AgPdZn<sub>3</sub> (space group #15) by HSE06 -> volume 15.1 Å³ per atom
Mg<sub>4</sub>S<sub>2</sub>SeTe (space group #38) by DSH -> calculated band gap 3.32 eV
Na2LaBiSe4 (space group P2/m) by PBEsol -> lowest optical phonon at the zone centre (negative if imaginary) 47.01 cm⁻¹, mean electronic relative permittivity 7.853, long-wavelength refractive index (mean over directions) 2.802
HfTeS<sub>4</sub> (space group #12) by HSE06+D3 -> calculated smallest direct gap 1.605 eV
Sb<sub>2</sub>Ga<sub>3</sub>BP<sub>6</sub> (space group #25) by r²SCAN -> volume 20.8 Å³ per atom
RhFe<sub>2</sub>Mn (space group #139) by BEEF-vdW (remark: doubtful: it relaxed to a cell whose proportions differ from the given one's by over 8%) -> magnetic moment 2.32 μB per atom
Sc<sub>2</sub>P (space group #129) by PBEsol -> phonon-limited resistivity at 300 K 36.6 μΩ cm
AgFeBa<sub>2</sub>O<sub>6</sub> (space group #225) by PBEsol (remark: not the ground state) -> formation energy -1.62 eV per atom
LuLiC (space group #216) by r²SCAN -> electron effective mass 0.86 electron masses
Pd<sub>2</sub>PtZn (space group #123) by PBEsol (remark: doubtful) -> mean Fermi velocity 3.661 10⁵ m/s
CaAg3Ga2 (space group Cmmm) by vdW-DF3-opt2 -> density of states within about 0.4 eV of the Fermi level 0.369 states/eV per atom
PN2F5 (space group P1) by rVV10 (remark: without LO-TO splitting) -> highest zone-center phonon 2317 cm⁻¹
Hg<sub>3</sub>S<sub>2</sub>Se (space group #186) by PET-MAD-S 1.6 (machine-learned potential) -> volume 27.3 Å³ per atom
TiZr<sub>2</sub>HfO<sub>8</sub> (space group #35) by GW (G₀W₀@HSE06) -> calculated band gap 4.75 eV
Cs<sub>5</sub>F<sub>4</sub>Br (space group #12) by PBEsol -> shear modulus (Hill average) 7.15 GPa, Young's modulus (Hill average) 18.13 GPa, Poisson's ratio (Hill average) 0.268, longitudinal speed of sound in a polycrystal 2.269 km/s, transverse speed of sound in a polycrystal 1.277 km/s
Ag<sub>2</sub>Si (space group #129) by PBEsol (remark: without LO-TO splitting) -> highest zone-center phonon 299 cm⁻¹
MgCa<sub>2</sub>B<sub>2</sub>O<sub>6</sub> (space group #12) by PBEsol -> mean distance from the Ca site to its 9 nearest neighbours 2.535 Å
B19 PdTi by PET-OMat-S (machine-learned potential) -> volume 15.7 Å³ per atom; vs experimental value: PdTi (Pm-3m): volume 16.08 Å³/atom (diffraction)
InGaMgSe<sub>2</sub>Te<sub>2</sub> (space group #5) by PBEsol (remark: doubtful) -> mean electronic relative permittivity 8.480, long-wavelength refractive index (mean over directions) 2.912
Ir<sub>3</sub>W<sub>2</sub>Nb (space group #123) by PBEsol -> elastic constant C33 567.1 GPa, elastic constant C44 205.8 GPa, Drude plasma energy (mean over directions) 7.170 eV, Drude plasma energy (in the basal plane) 7.767 eV, resistivity times mean free path, ρλ (mean over directions) 7.300 10⁻¹⁶ Ω m², resistivity times mean free path, ρλ (in the basal plane) 6.072 10⁻¹⁶ Ω m²
CdZn<sub>2</sub>MgTe<sub>4</sub> (space group #6) by r2SCAN+SOC -> electron effective mass 0.12 electron masses
C<sub>2</sub>H<sub>2</sub>O<sub>4</sub> (space group #14), at 3 GPa by HSE06+D3(BJ) -> calculated band gap 4.97 eV
MgScPdCu (space group F-43m) by HSE06 -> volume 16.8 Å³ per atom
Al<sub>3</sub>CoPt<sub>2</sub> (space group #123), +0.75% uniaxial strain along [110] by PBEsol+DMFT -> largest lasting moment of a d shell in the paramagnet 0.264 μB, largest instantaneous moment of a d shell 1.327 μB, mass enhancement of the quasiparticles 1.259